{"formula": "rubidium copper zirconium selenide RbCuZrSe3", "sg": "Cmcm, no. 63", "case": "cell and ions relaxed in r2SCAN+rVV10", "xc": "r2SCANh", "theoretical direct band gap [eV]": 1.02, "lab value": "band gap = 0.95 eV (diffuse reflectance)"}